| compound | symmetry | system | theory | remark | E_vac − EF [eV] | expt. |
|---|---|---|---|---|---|---|
| HfSeTe | P3m1 | sheet, 4 layers | LDA | doubtful | 5.1 | - |
| rock-salt CZr(001) surface | - | 14.1 Å film | LDA | - | 4.2 | CZr (Fm-3m): work function = 3.5 eV |
| Al | - | film with its surfaces parallel to the (0001) planes, about 12 Å thick, with Co for the outermost Al | PBE | doubtful | 4.7 | - |
| Zr(111) surface | Fm-3m, cubic | 12.9 Å film | PBEsol | - | 4.3 | Zr (P63/mmc): work function = 4.05 eV (photoelectric measurement) |
| Mo(111) surface | Im-3m, cubic | 4.5 Å film | BLYP | - | 3.1 | work function = 4.37 eV (single crystal, (111) face, recommended from several methods) |
| W2Ag | Fmmm | (001) surface, 13.9 Å film | r²SCAN+rVV10 | - | 5.9 | - |
| rock-salt CGe(001) surface | - | 6.5 Å film | r²SCAN+D3(BJ) | - | 4.7 | - |
| CoP2(010) surface | P21/c, monoclinic | 8.3 Å film | PW91 | - | 5.2 | - |
| GaAl2 | C2/c | (001) surface, 11.5 Å film | PBE+D4 | - | 4.1 | - |
| Ta2C | Pbcn | (001) surface, 10.7 Å film | RPBE | - | 3.4 | - |
| As3Nb2P(010) surface | Cm, monoclinic | 8.3 Å film | PBEsol | - | 4.5 | - |
| AsS2Sb2(110) surface | C2/m, monoclinic | 3.7 Å film | PBEsol | - | 4.9 | - |